compound, space group, case, theory, remark, cell volume per atom [Å³ per atom], observed
Ta2CrFe, Fm-3m, +3% biaxial strain in the (001) plane, TM, -, 14.8, -
triclinic Sn₂CdZnP₃As, P1, -, r2SCAN, -, 24.7, -
trigonal Ga₄P₂AsSb, P3m1, uniaxial strain ∥ [11̄00]: -2%, CAM-B3LYP, -, 22.7, -
anti-Ruddlesden-Popper Ca4Sb2O, I4/mmm, -, LDA, -, 23.9, volume 25.53 Å³/atom (diffraction)
orthorhombic CdPb₃Te₄, Pmmm, +2% isotropic strain within the (001) plane, HSE06, -, 33.8, -
cubic IrMoVTi, F4̄3m, -, TPSS, -, 14.4, -
cubic WCo, Pm3̄m, -, r2SCAN, not the ground state, 13.5, -
Ni5Pt3Al2, Pm, -, r2SCAN, -, 12.5, -
Al3GaSi2O10, Pnn2, -, PBEsol, -, 11.0, -
BaNiS3, P63/mmc, -, r2SCAN, -, 21.8, -
cubic CdMgRb₂F₆, Fm3̄m, +2.25% isotropic strain within the (001) plane, vdW-DF-C09, -, 15.7, -
trigonal Ta₂CN, P3m1, -, HSE03, -, 13.4, -